DFT-LDA gives CuCaO2 (Cmmm) (under biaxial strain of +1.5% in the (010) plane) a calculated bandgap energy of 0.0 eV. Experiment gives unstrained CuCaO2 (P4/mmm) a band gap of 1.5 eV.
HSE06 hybrid DFT gives In3GaTeS3 (Pm) (+1% biaxial strain in the (001) plane, other dimensions held) a calculated bandgap energy of 1.8 eV.
HSE06+D3(BJ) predicts that C2HCl5 (Pnma) (+0.8% uniaxial strain parallel to [001]) has a calculated bandgap energy of 6.1 eV.
r2SCAN+SOC predicts that SnLa4PTe2 (P2/m) has a calculated bandgap energy of 0.0 eV.
B3LYP gives fluorine (Cmce) (under 8 GPa) a calculated bandgap energy of 6.2 eV.
BEEF-vdW predicts that CsMnOSe (P4/nmm) (on the lattice of TlMnOSe) has a calculated bandgap energy of 0.0 eV.
GW (G₀W₀@HSE06) predicts that PtSnTi2S8 (P3m1) (under biaxial strain of -1.6% in the (0001) plane) has a calculated bandgap energy of 1.1 eV.
DD-r2SCANH predicts that C2H8IN (C2/m) (under 4.5 GPa) has a calculated bandgap energy of 7.0 eV.
HSE12s gives Al5GaP5As (Pmm2) (+4.5% shear strain between [001] and [010]) a calculated bandgap energy of 1.9 eV.
DFT (PBEsol) gives LuScTa2O8 (P2) (+0.75% biaxial strain in the (100) plane) a calculated bandgap energy of 4.0 eV.
HSE06 hybrid DFT gives Ca4N2ClI (R-3m) a calculated bandgap energy of 3.4 eV.
HSEsol gives Ta4BaS6 (P4/mmm) a calculated bandgap energy of 0.0 eV.
DSH predicts that Ga2InSc3N6 (Amm2) has a calculated bandgap energy of 2.1 eV.
r2SCAN+D3(BJ)-ATM gives C6H6IP (P21/m) a calculated bandgap energy of 2.9 eV.
GAM predicts that MoW2ZrSe3S5 (Pm) (+0.5% uniaxial strain parallel to [100]) has a calculated bandgap energy of 0.0 eV.
HSE06 hybrid DFT predicts that Y4GaAlN6 (C2/m) has a calculated bandgap energy of 1.9 eV.
r2SCAN-L predicts that triuranium silicide (I4/mmm) has a calculated bandgap energy of 0.0 eV. When U3Si (phase not stated) is measured, the band gap is 0 eV (metallic, no gap).
HSE06 hybrid DFT predicts that Cd3HgS3Te (P3m1) (constrained to the HgZn3S3Te lattice) has a calculated bandgap energy of 0.3 eV.
HLE17 predicts that Be3Zn3S4Te2 (P3m1) (+0.75% biaxial strain in the (0001) plane) has a calculated bandgap energy of 2.2 eV.
RS-DDH gives double perovskite tricalcium tungstate a calculated bandgap energy of 5.3 eV. As measured, it has a band gap of 3.6 eV (powder, diffuse reflectance).
SCAN gives RbClF6 (R-3m) (constrained to the KClF6 lattice) a calculated bandgap energy of 3.5 eV.
r2SCAN meta-GGA predicts that Ag3Ni2Sc3 (P-62m) has a calculated bandgap energy of 0.0 eV.
GW (G₀W₀@HSE06) predicts that HgPbSSe (P3m1) has a calculated bandgap energy of 1.2 eV.
DFT-LDA predicts that TaSrH7 (P21/m) (under 6 GPa) has a calculated bandgap energy of 1.0 eV.